TiVSi4 (Amm2) by DFT (PBEsol) => density of states within about 0.2 eV of the Fermi level 0.530 states/eV per atom
YSi2TaO8 (I-4m2) by DFT (PBEsol) => calculated band gap 3.44 eV
Ti2Pt2GeSi (R3m), +1.6% (0001) biaxial strain by MACE-MPA-0 (machine-learned potential) => volume 17.8 Å³/atom
Sc2InGaO6 (R3), +1.5% biaxial strain in the (0001) plane, other dimensions held by MACE-MPA-0 (machine-learned potential) => energy relative to the unstrained cell 6.727 meV/atom, mean in-plane stress, positive in tension 5.887 GPa
Fe2Co4CdSi (R-3m), on the lattice of Fe2Co4ZnSi by DFT (PBEsol) => mean distance to the nearest neighbour 2.303 Å, mean distance from the Cd site to its 14 nearest neighbours 2.616 Å
Al2NP (P3m1) by PBE+D3(BJ) => volume 13.6 Å³/atom
CuPt-ordered InAlP2 (R3m), -3.6% biaxial strain in the (0001) plane by GLLB-SC => mean electron mass 0.32 m_e
Mg4CdZnO6 (P2/m) by DFT (PBEsol) => lowest optical phonon at the zone centre (negative if imaginary) 109.0 cm⁻¹, mean electronic relative permittivity 3.935, long-wavelength refractive index (mean over directions) 1.984
Sr2MnAs2 (Cmcm) by DFT (PBE) => volume 25.7 Å³/atom
CdSn2ZnO4 (Imm2), at p = 1.5 GPa by r²SCAN+D3(BJ) => calculated band gap 0.88 eV
β-Li2SO4 (P21/c), -0.75% uniaxial strain along [010] by r2SCAN meta-GGA => mean transverse strain 0.253 %
stannite CuZn2InSe4 by DFT-LDA (remark: without LO-TO splitting) => top optical phonon 232 cm-1
BaSrZrTiO6 (Pmmm) by HSE03 => calculated band gap 3.58 eV
VPO5 (vanadyl phosphate) (C2/m) by DFT (PBEsol) => volume 11.8 Å³/atom; vs expt.: VPO5 (Pnma): volume 11.87 Å³/atom (diffraction)
SnSiSSe3 (P3m1) by r²SCAN+D3(BJ) => volume 23.0 Å³/atom
Li3ScGa2S6, atomically thin sheet by DFT (PBEsol) => mean in-plane Young's modulus of the sheet 18.77 N/m
TaWTe4, sheet by RPBE => density of states within about 0.2 eV of the Fermi level 0.649 states/eV per atom
CaPbNb2O6 (P4/mmm) by DFT (PBEsol) => energy of formation -2.49 eV/atom
YAlO3 (yttrium orthoaluminate) (R32) by DFT-LDA => mean electron mass 0.46 m_e
RbNaHI (P4mm), -1% uniaxial strain along [001] by DFT (PBE) => static permittivity 8.5
Ti8Mo4CN3 (P-3m1), at p = 16 GPa by r2SCAN meta-GGA => density of states within about 0.4 eV of the Fermi level 0.768 states/eV per atom
B1 cadmium selenide by RPBE (remark: doubtful) => density of states within about 0.2 eV of the Fermi level 0.161 states/eV per atom
Zr3TiO8 (R-3m) by rigid-ion Morse (force field) => volume 10.8 Å³/atom
Cd3S2Se (P3m1), -1% (0001) biaxial strain by Stillinger-Weber (force field) (remark: without LO-TO splitting) => top optical phonon 376 cm-1
Al2AsP (P3m1), +1.5% (10-10) biaxial strain by GFN1-xTB (tight binding) => volume 21.9 Å³/atom
Ba2PbTiO6 (Pmm2), -3.6% uniaxial strain along [100] by revTPSS => mean electron mass 0.26 m_e
TiTaSiGe (Pmmm) by PET-OMAD-S (machine-learned potential) => volume 15.4 Å³/atom
Mg2Pt3Zn (R-3m) by MACE-MPA-0 (machine-learned potential) => elastic constant C44 36.29 GPa
BaTiO3 (I4/m), +2% biaxial strain in the (001) plane by GLLB-SC => calculated band gap 5.02 eV; vs expt.: unstrained BaTiO3 (P4mm): band gap 3.55 eV (polycrystal, optical band gap)
GaAlSb2 (Pmn21) by DFT (PBEsol) => volume 29.0 Å³/atom
GeSi3C4 (P3m1), +0.75% axial strain in the [0001] direction by GFN1-xTB (tight binding) => calculated smallest direct gap 3.409 eV
Fe3Sn (Fm-3m), spin polarization neglected by r2SCAN meta-GGA => energy relative to the ferromagnetic start 950.4 meV per Fe atom